{"compound": "Ru-Ni-Cu compound RuNi2Cu", "space_group": "P-6m2", "system": "(11-20) facet, 6.4 Å thin film", "method": "DFT-PBEsol", "mean NN distance [angstrom]": 2.427, "film thickness t from the outermost nuclear positions [angstrom]": 4.978, "shortest interatomic distance d_min [angstrom]": 2.389}
{"compound": "Sr2Sb", "space_group": "I4/mmm", "system": "Pb substituting for Sb, 1 in 10", "method": "DFT-r2SCAN", "total spin moment m_s of the cell [μ_B]": 1, "maximum site-projected spin moment [μ_B]": 0.075}
{"compound": "tantalum vanadium molybdenum carbide Ta2VMoC2", "space_group": "P3m1", "system": "W at the vanadium position, 1-in-4 replacement", "method": "HISS", "D(E) averaged from about 0.4 eV below to about 0.4 eV above E_F [states/eV per atom]": 0.323}
{"compound": "Sn12GeSiO16", "space_group": "P3m1", "method": "DFT-HSE06", "calculated largest spacing between adjacent energy levels near the Fermi level [eV]": 2.583, "calculated gap between the highest occupied and lowest unoccupied levels [eV]": 2.583}
{"compound": "Hf-Zr-Bi compound HfZrBi", "space_group": "I4mm", "method": "MACE-MPA-0 (machine-learned potential)", "incompressibility [GPa]": 107}
{"compound": "Hf-Ti-Zr-Pd compound HfTiZr6Pd4", "space_group": "I4mm", "method": "DFT-PBEsol", "enthalpy of formation [eV/atom]": -0.48}
{"compound": "KO3Br", "space_group": "R3m", "method": "DFT-PBEsol", "V/N [Å^3/atom]": 16.6, "expt.": "volume 16.95 Å³/atom (diffraction)"}
{"compound": "Mg4Au2Ag3", "space_group": "P-3m1", "system": "Pd substituting for Ag (14-fold site), 1 in 12", "method": "DFT-r2SCAN", "lattice parameter a [angstrom]": 4.599, "c-axis lattice parameter [angstrom]": 8.648, "mean dopant-site bond length (CN = 14) [angstrom]": 3.028, "per-atom volume change ΔV/V_0 [%]": -0.754}
{"compound": "CuCoCl3Br", "space_group": "P1", "method": "DFT-PBEsol", "remark": "doubtful", "lattice parameter a [angstrom]": 5.525, "b [angstrom]": 5.585}
{"compound": "α-niobium subcarbide", "space_group": "Pnma", "method": "DFT-r2SCAN", "D(E) averaged from about 0.4 eV below to about 0.4 eV above E_F [states/eV per atom]": 0.379}
{"compound": "Co-Ni compound CoNi8", "space_group": "I4/mmm", "system": "Cu at the Ni position (next to 1 Co and 11 Ni), 1-in-24 replacement", "method": "PET-OMat-S (machine-learned potential)", "energy of substitution [eV]": 0.23}
{"compound": "ZrSSe", "space_group": "Pnma", "system": "neutral interstitial F atom, calculated in a cell of 24 atoms", "method": "DFT-HSE06", "calculated gap between the highest occupied and lowest unoccupied levels [eV]": 0.000}
{"compound": "Ta-Mo compound Ta4Mo", "space_group": "R-3m", "system": "(0001) facet, 4.7 Å thin film", "method": "DFT-r2SCAN", "surface energy γ [J m-2]": 3.33}
{"compound": "Nb-V-W compound NbVW", "space_group": "Imma", "system": "neutral missing W atom, calculated in a cell of 36 atoms", "method": "r²SCAN+SOC", "D(E) averaged from about 0.4 eV below to about 0.4 eV above E_F [states/eV per atom]": 0.700}
{"compound": "MnAsSe4", "system": "neutral missing Mn atom in a sheet, calculated in a cell of 36 atoms", "method": "DFT-HSE06", "D(E) averaged from about 0.4 eV below to about 0.4 eV above E_F [states/eV per atom]": 0.301, "spin polarisation of the electronic states near the Fermi level [%]": 16.72, "total spin moment m_s of the cell [μ_B]": 11.29, "maximum site-projected spin moment [μ_B]": 3.567}
{"compound": "lanthanum aluminum indium selenide La4AlIn3Se8", "space_group": "Cm", "method": "PET-OMat-S (machine-learned potential)", "incompressibility [GPa]": 53}